First-principles data

Crystal, Symmetry, Case, Theory, Remark, Result, expt.
palmierite-type Ba3Nb2O8, R-3m, -3% biaxial strain in the (10-10) plane, r2SCAN+rVV10, -, volume 16.7 Å³ per atom, unstrained Ba3Nb2O8 (R-3m): volume 17.29 Å³/atom (diffraction)
PbBrI, R-3m, -, DFT (LDA), -, volume 35.7 Å³ per atom, -
InGa3Al2Sb6, Cm, -, TASK, -, calculated smallest direct gap 0.841 eV, -
Hf2SnAs3, P-4m2, on the lattice of Hf2GeAs3, DFT-HSE06, -, calculated band gap 0.00 eV, -
Na5HBr3F, Cm, -, DFT-PBEsol, -, elastic Debye temperature 212.1 K, -
CoPt2Sn, P4/mmm, -, PBEsol+DMFT, not the ground state, largest lasting moment of a d shell in the paramagnet 1.258 μB; largest instantaneous moment of a d shell 1.722 μB; mass enhancement of the quasiparticles 3.503, -
PdNiGe, P4/nmm, "+1% uniaxial strain along [001], other dimensions held", r2SCAN+rVV10, -, calculated band gap 0.00 eV, -
Cd2TaAlB8, P6/mmm, -, r2SCAN+SOC, -, calculated band gap 0.00 eV, -